Computed values

LaHfPd2 (P4/mmm, tetragonal) | PBEsol | lowest optical phonon at the zone centre (negative if imaginary) 59.59 cm⁻¹
HfIn3N4 (Pm-3m), +1.6% biaxial strain in the (110) plane | r²SCAN | density 9.267 g/cm³ | mean distance to the nearest neighbour 2.338 Å | shortest distance from In to its first shell of neighbours 2.338 Å | longest distance from In to its first shell of neighbours 2.374 Å | strain normal to the (110) plane -1.578 %
ceria (CeO2) (Fm-3m), +1% biaxial strain in the (001) plane | DD-r2SCANH | calculated smallest direct gap 3.317 eV [expt.: unstrained CeO2 (fluorite, Fm-3m): smallest direct gap 3.37 eV (powder, diffuse reflectance)]
AlVO4 (F-43m, cubic) | r²SCAN | formation energy -2.9 eV/atom
Cu2ZnI4 (I-42m, tetragonal), uniaxial strain ε = -1% along [100] | PBEsol (remark: without LO-TO splitting) | highest zone-center phonon 175 cm-1
YSc2Pd3 (P4/mmm) | PET-OMat-S (machine-learned potential) (remark: without LO-TO splitting) | highest zone-center phonon 231 cm-1
α-SnSe (Pnma), -0.8% uniaxial strain along [100] | LDA (remark: without LO-TO splitting) | highest zone-center phonon 186 cm-1
Y6Al2C (Fm-3m, cubic) | SCAN+rVV10 | formation energy -0.4 eV/atom
VCrIr3Mn3 (P-6m2), +2% uniaxial strain along [11-20], other dimensions held | PBEsol (remark: doubtful: the cells may be in different spin or electronic states, so their differences needn't come from the stated change; without LO-TO splitting) | highest zone-center phonon 273 cm-1
SnGeO4 (Cmmm, orthorhombic), +3% (001) biaxial strain | evGW@r2SCAN | calculated smallest direct gap 3.314 eV
Ag3TaSSe3 (R3m, rhombohedral) | PBEsol | static dielectric constant 6
SnZnSe2 (Cm) | r²SCAN | lowest optical phonon at the zone centre (negative if imaginary) 47.17 cm⁻¹
CdAs2 (I4122, tetragonal), uniaxial strain ε = -0.75% along [110] | HSE06 (remark: without LO-TO splitting) | highest zone-center phonon 266 cm-1
In2Al5Sb7 (R3m, rhombohedral) | optB88-vdW (remark: doubtful: it includes the strain energy of another functional's geometry) | formation energy -0.2 eV/atom
Ga2B3P5 (Imm2, orthorhombic) | HSEsol | calculated band gap 0.8 eV
2H-WS2 (P63/mmc) | HSE06+D3 (remark: without LO-TO splitting) | highest zone-center phonon 460 cm-1 [expt.: highest zone-centre phonon 438.3 cm⁻¹ (powder, 300 K, infrared reflectance)]
MgTlBiCl6 (P312) | LDA (remark: doubtful: it relaxed to a cell whose proportions differ from the given one's by over 8%) | shear modulus (Hill average) 6.77 GPa | Young's modulus (Hill average) 18.55 GPa | elastic constant C11 45.42 GPa | elastic constant C12 31.43 GPa | elastic constant C13 18.07 GPa | elastic constant C33 20.21 GPa
Ba2LiAuAs2 (P-6m2, hexagonal), +1% (10-10) biaxial strain | vdW-DF3-opt2 | density of states within about 0.2 eV of the Fermi level 0.026 states/eV per atom
Ir2CuAl (P4/mmm, tetragonal) | HSE06 | density of states within about 0.2 eV of the Fermi level 0.678 states/eV per atom | mean Fermi velocity 4.091 10⁵ m/s
TlGaCl2F4 (C2/m, monoclinic) | r2SCAN+D3(BJ)-ATM (remark: doubtful: it includes the strain energy of another functional's geometry) | formation energy -2.0 eV/atom
MgCd2Zn2Te5 (Imm2, orthorhombic) | PBEsol | volume 31 Å³/atom
CdIn2GeN4 (I-42m, tetragonal) | PET-OMat-S (machine-learned potential) | lowest optical phonon at the zone centre (negative if imaginary) 102.2 cm⁻¹
η-AuSn4 (Ccce, orthorhombic), [001] axis strained by +1.6%, remaining dimensions unchanged | PBEsol | density of states within about 0.2 eV of the Fermi level 0.456 states/eV per atom | energy relative to the unstrained cell 1.767 meV/atom | uniaxial stress, positive in tension 1.439 GPa
CaLa2Zn (P4/mmm, tetragonal), -1.6% (100) biaxial strain | PBEsol (remark: without LO-TO splitting) | highest zone-center phonon 146 cm-1
ZrTiGe (P-62m, hexagonal) | PBEsol | resistivity at 300 K 37 μΩ cm
ScInGa2N4 (Cm, monoclinic) | HSE06 | formation energy -0.4 eV/atom
YTi2N3 (P-3m1, trigonal), in the YZr2N3 lattice | SCAN+rVV10 | density of states within about 0.2 eV of the Fermi level 0.399 states/eV per atom
ZnCN2 (R-3m, rhombohedral) | PET-MAD-S 1.6 (machine-learned potential) (remark: without LO-TO splitting) | highest zone-center phonon 2007 cm-1
hexagonal GeSb4Te7 | r2SCAN+rVV10 | calculated band gap 0.3 eV [expt.: GeSb4Te7 (amorphous): optical gap 0.5 eV (film, optical transmission)]
ZrGeTe (P4/nmm, tetragonal) | PET-OMAD-S (machine-learned potential) | volume 21 Å³/atom [expt.: volume 21.42 Å³/atom (diffraction)]
wurtzite ZnO, +2.4% biaxial strain parallel to (10-10), zero out-of-plane strain | LDA (remark: without LO-TO splitting) | highest zone-center phonon 515 cm-1 [expt.: ZnO (P63mc): highest zone-centre phonon 552 cm⁻¹ (the silent B1 mode, at 10 K, by inelastic neutron scattering, on a single crystal)]
InGa3S4Te2 (Cm, monoclinic) | r²SCAN | volume 28 Å³/atom